Computed values

## Sc3Zr2TiCo6 in Cmmm, -2.4% biaxial strain in the (001) plane
PET-OMat-S (machine-learned potential) results
mean atomic volume: 15.0 Å3/atom

## tetragonal CaPd2P4 in No. 139
optB86b-vdW results
mean atomic volume: 19.0 Å3/atom

## Mg4SiGeO8 in P3m1
r²SCAN-L results
mean atomic volume: 10.6 Å3/atom

## monoclinic sodium peroxide in No. 12
PET-OMat-S+D3(BJ) (machine-learned potential) results
mean atomic volume: 13.6 Å3/atom
lab value: NaO (P-62m): volume 12.48 Å³/atom (diffraction)

## tetragonal InSn in No. 123, uniaxial strain ε = +2% along [100]
optPBE-vdW results
remark: doubtful: the k-mesh, or the interpolation on it, may be too coarse
mean atomic volume: 28.8 Å3/atom

## tetragonal AgVGe in No. 129
DFT (LDA) results
mean atomic volume: 15.2 Å3/atom

## tetragonal Al5P2AsN2 in No. 119, P = 1.5 GPa
r²SCAN+D4 results
mean atomic volume: 15.7 Å3/atom

## monoclinic ordered Sn0.5Si0.5O2 in No. 13
DFT-PBEsol results
mean atomic volume: 9.7 Å3/atom